DFT results

Crystal  Symmetry  Case  experiment  Method  Computed band gap Eg [eV]
AgAuPdSn(100) surface  Pmn2₁  4.7 Å film  -  AM05  0.00
SiGe  Iba2  -  Si0.5Ge0.5 (alloy, amorphous): optical gap = 1.45 eV (film, hydrogenated a-Si,Ge:H, about 50 at.% Ge, glow discharge, Tauc plot)  GGA-PBE  0.00
InGa₃O₆  Cm  -  (In0.25Ga0.75)2O3 (alloy): band gap = 4.55 eV (film)  r²SCAN  2.24
alpha-MoO₃  -  two-dimensional structure, 1 layer  bulk MoO3 (orthorhombic alpha-MoO3, Pnma): band gap = 3.2 eV  GGA-PBEsol  1.53